Simulation summary

gallium aluminum arsenide Ga₂AlAs₃ [I-4m2, tetragonal] by MACE-MPA-0 (machine-learned potential) => volume 24 Å³ per atom
intermetallic RhIr₅Al₆ [P4/mmm, tetragonal] by MACE-MPA-0 (machine-learned potential) => volume 14 Å³ per atom
ordered Cd₀.₅Zn₀.₅Se [R3m, rhombohedral], biaxially strained by +4.5% in the (0001) plane by Stillinger-Weber (force field) => volume 26 Å³ per atom
Mo6Mn6C [Fd-3m] by DFT (PBE) => volume 13 Å³ per atom
Ge3SSeTe [P3m1], -0.75% biaxial strain in the (11-20) plane by DFT (PBE) => volume 24 Å³ per atom
In3AlSb4 [R3m], +4.5% biaxial strain in the (0001) plane by DFT (PBEsol) => volume 35 Å³ per atom
hafnium tin oxide HfSnO₄ [Cmmm, orthorhombic], +1% uniaxial strain parallel to [010] by DFT (PBEsol) => volume 12 Å³ per atom
rock-salt NaH by DFT (PBEsol) => volume 14 Å³ per atom [lab value: volume 14.53 Å³/atom (diffraction)]